With DFT-PBEsol, we obtain for ordered Hf0.5Ti0.5N (P2/m, #10) a lattice parameter a of 5.340 Å, a cell parameter along the b axis of 3.094 Å, a unit-cell parameter c of 7.559 Å, a density of 10.15 g/cm^3, an average nearest-neighbor distance of 2.146 Å and a conventional unit-cell parameter β of 90.22 °. Calculations on Sc substituting for Ta in TaMoS3Se (P3m1) (1 in 4) with r2SCAN+D3(BJ) yield a lattice parameter a of 3.311 Å, a unit-cell parameter c of 12.39 Å, a mean dopant–neighbour distance over the 6 closest atoms of 2.522 Å and a relative change in volume per atom of 1.817 %. Calculations on a Zn_Fe center in Heusler AlFe2Mn (1 out of 16) with DFT-PBEsol (remark: not the ground state) yield a lattice parameter a of 5.622 Å, a mean dopant–neighbour distance over the 8 closest atoms of 2.470 Å and a relative change in volume per atom of 1.171 %. In the lab, MoP2 (Cmc21) shows a = 3.145, b = 11.184, c = 4.984 Å (X-ray powder diffraction, on the paper's own axes). Calculations on MoP2 (Cmc21) with DFT-PBE yield a lattice parameter a of 3.159 Å, a cell parameter along the b axis of 11.23 Å and a unit-cell parameter c of 5.008 Å. With DFT-PBEsol, we obtain for an In_Si center (next to 3 Ge, 5 Mo and 2 Si) in ordered MoGe0.5Si1.5 (Amm2, #38) (5.56% In doping) a lattice parameter a of 4.572 Å, a cell parameter along the b axis of 4.572 Å, a unit-cell parameter c of 7.991 Å, a mean dopant–neighbour distance over the 10 closest atoms of 2.719 Å and a relative change in volume per atom of 1.802 %. Calculations on intermetallic La5Bi3 (P6_3/mcm, #193) with DFT-PBE yield a lattice parameter a of 9.733 Å and a unit-cell parameter c of 6.748 Å. With DFT-PBEsol, we obtain for intermetallic CoNi2Al3 (Cmmm, #65) a lattice parameter a of 4.047 Å, a cell parameter along the b axis of 12.15 Å, a unit-cell parameter c of 2.827 Å, a density of 6.145 g/cm^3, an average nearest-neighbor distance of 2.460 Å and a minimum distance between any two atoms of 2.451 Å. With DFT-PBE, we obtain for Ga substituting for Pd in PdAu (P4/nmm) (1 in 16) a lattice parameter a of 2.854 Å, a unit-cell parameter c of 8.141 Å, a mean dopant–neighbour distance over the 12 closest atoms of 2.825 Å and a relative change in volume per atom of -0.078 %. With DFT (r2SCAN), we obtain for scandium aluminum nitride (Sc2AlN3) (Immm, #71) a lattice parameter a of 3.067 Å, a cell parameter along the b axis of 4.436 Å, a unit-cell parameter c of 9.191 Å, a density of 4.220 g/cm^3, an average nearest-neighbor distance of 2.129 Å and an avg. distance from Al to its 6 NNs of 2.135 Å. Calculations on an atomically thin sheet of GeS2SeSnTe with DFT-PBEsol yield a lattice parameter a of 3.574 Å, a cell parameter along the b axis of 6.412 Å, an average nearest-neighbor distance of 2.555 Å, a vertical distance between the top and bottom atoms of 3.364 Å, an avg. distance from Se to its 3 NNs of 2.594 Å and an avg. distance from Te to its 3 NNs of 2.873 Å. Calculations on F substituting for O in TiSiO4 (F-43m) (25% F) with DFT-PBEsol yield a lattice parameter a of 8.109 Å, a mean dopant–neighbour distance over the 2 closest atoms of 1.867 Å and a relative change in volume per atom of 7.674 %. With r2SCAN+D3(BJ), we obtain for Hf2S2Se4Zr (Cm, #8) a lattice parameter a of 6.444 Å, a cell parameter along the b axis of 11.17 Å, a unit-cell parameter c of 6.112 Å, a density of 6.251 g/cm^3, an average nearest-neighbor distance of 2.598 Å and a conventional unit-cell parameter β of 90.08 °.